Compound	Space group	System	Functional	Result	experiment
AlCuTi	I4mm, #107	-	PBEsol	min. optical phonon freq. at Γ (imag. as negative) 187.4 cm-1; basal-plane ρe-ph at 300 K 24.74 uOhm cm; phonon contribution to the c-axis resistivity at 300 K 20.28 uOhm cm; λ 0.264; mean free path le of conduction electrons at 300 K 6.260 nm	-
Al2NP	P3m1, #156	-	PBE	min. optical phonon freq. at Γ (imag. as negative) 149.4 cm-1	-
NiHfGe	F-43m, #216	-	PET-OMat-S (machine-learned potential)	min. optical phonon freq. at Γ (imag. as negative) 191.4 cm-1	-
Mg2CaSb2	P-3m1, #164	-	GW (G₀W₀@PBE)	calculated minimum vertical band gap 2.013 eV	-
antifluorite Li2S	Fm-3m	-2% uniaxial strain along [111]	PBE	V/N 15.3 Å³ per atom	unstrained Li2S (Fm-3m): volume = 15.62 Å³/atom (diffraction)
SrCa2NBi	P4/mmm, #123	-	PET-OMAD-S (machine-learned potential)	θD from elastic constants 328.3 K	-
Al6WTa	Cmmm, #65	-	PW91	density of states N(E) averaged over approximately EF ± 0.2 eV 0.366 states/eV per atom	-
Hf2CP	R3m, #160	-	PBEsol	V/N 18.9 Å³ per atom	-
BiCsSe2	R-3m, #166	-	r²SCAN	V/N 34.3 Å³ per atom	-
BeSO4	I-4, #82	-	HSE06	calculated minimum vertical band gap 9.210 eV	-
fluorite-type CoSi2	Fm-3m, #225	[110] axis strained uniaxially by -1%	PET-MAD-S 1.6 (machine-learned potential)	min. optical phonon freq. at Γ (imag. as negative) 298.1 cm-1	-
TiCl2	Fm-3m, #225	-	r2SCAN+rVV10	magnetic moment per atom 0.67 μB/atom	-